Simulation summary

CsScTe2 in Ama2 was studied in DFT-r2SCAN, where its calculated smallest direct gap equals 1.913 eV.
Within PET-MAD-S 1.6 (machine-learned potential), MgLa2Y in I-4m2 is found to have a formation energy of -0.01 eV per atom.
B2 PdCu (P = 4 GPa) was studied in DFT-r2SCAN, where its volume equals 12.9 Å³ per atom. As measured, PdCu (Pm-3m) at ambient pressure has a volume of 13.34 Å³/atom (diffraction).
ZrRh₂Cu in P4/mmm, No. 123 was studied in r2SCAN+SOC, where its formation energy equals -0.65 eV per atom.
In4Al2P3Sb3 in P3m1 (-0.8% uniaxial strain along [11-20]) was studied in MACE-MPA-0 (machine-learned potential) (remark: without LO-TO splitting), where its highest zone-center phonon frequency equals 399 cm⁻¹.
ordered Ta₀.₅Nb₀.₅As₂ in P1, No. 1 was studied in SevenNet-0 (machine-learned potential), where its volume equals 18.4 Å³ per atom.
Within vdW-DF-cx, ordered Mg₀.₅Zn₀.₅S in P3m1, No. 156 is found to have a volume of 21.7 Å³ per atom.
SrIr₅ in P6/mmm, No. 191 was studied in HSE12, where its lowest optical phonon at the zone centre (negative if imaginary) equals -102.8 cm⁻¹.
RuIr4 in R-3m was studied in HSE03, where its volume equals 13.9 Å³ per atom.
Y₂GaP in C2/m, No. 12 was studied in DFT-PBEsol, where its density of states within about 0.4 eV of the Fermi level equals 0.491 states/eV per atom and its highest zone-centre vibration of the computed cell equals 309.5 cm⁻¹.
Within PET-OMat-S (machine-learned potential), BaCaMgTe₃ in Cmcm, No. 63 (-1.5% isotropic strain within the (100) plane) is found to have a volume of 34.7 Å³ per atom.
Na₂PbSnCl₆ in R3, No. 146 was studied in DFT-HSE06, where its calculated smallest direct gap equals 4.262 eV.
Within DD-RSH-CAM+SOC, RbTlBa₂Cl₆ in R3, No. 146 is found to have a calculated smallest direct gap of 7.115 eV.
Within HISS, MgPb₃O₄ in P-43m, No. 215 is found to have a volume of 18.7 Å³ per atom.
BaSr3Zn4O8 in Pm was studied in DFT-r2SCAN, where its highest zone-centre vibration of the computed cell equals 666.2 cm⁻¹ and its energy of mixing from SrZnO2 and BaZnO2 in the Pnma structure equals 9.304 meV/atom.
beta-PtO₂ in Pnnm, No. 58 was studied in DFT-PBEsol, where its lowest optical phonon at the zone centre (negative if imaginary) equals 178.4 cm⁻¹.
RhSn₂ in Fm-3m, No. 225 was studied in PET-MAD-S 1.6 (machine-learned potential), where its longitudinal speed of sound in a polycrystal equals 3.987 km/s, its transverse speed of sound in a polycrystal equals 1.910 km/s and its elastic Debye temperature equals 231.2 K.
Within DFT (LDA), InB₃N₄ in P-43m, No. 215 (remark: doubtful: it includes the strain energy of another functional's geometry) is found to have an energy of mixing from BN and InN in the F-43m structure of 705.7 meV/atom.
Within DFT-HSE06, CsClF₆ in R-3m, No. 166 is found to have a calculated smallest direct gap of 4.741 eV, a shear modulus (Hill average) of 3.98 GPa, a Young's modulus (Hill average) of 10.44 GPa, an elastic constant C11 of 14.69 GPa, an elastic constant C12 of 6.10 GPa and an elastic constant C13 of 6.51 GPa.
Within DFT-r2SCAN, Rb₄KAgTe₂H₂ in I4/mmm, No. 139 is found to have a mean electron effective mass of 0.37 electron masses.
Within LDA (VWN), RuZnGa₂ in P4/mmm, No. 123 is found to have a density of states within about 0.2 eV of the Fermi level of 0.513 states/eV per atom and a mean Fermi velocity of 4.720 10⁵ m/s.
Within DFT (LDA), NiCuAl in Cmcm, No. 63 (+2.4% isotropic strain within the (010) plane) is found to have a density of states within about 0.2 eV of the Fermi level of 0.300 states/eV per atom, an energy relative to the unstrained cell of 11.18 meV/atom and a mean in-plane stress, positive in tension of 6.386 GPa.
Ba₂SeH₂ in I4/mmm, No. 139 was studied in SCAN, where its formation energy equals -1.27 eV per atom.
H₃S₂ in P1, No. 1 was studied in rVV10 (remark: without LO-TO splitting), where its highest zone-center phonon frequency equals 2570 cm⁻¹.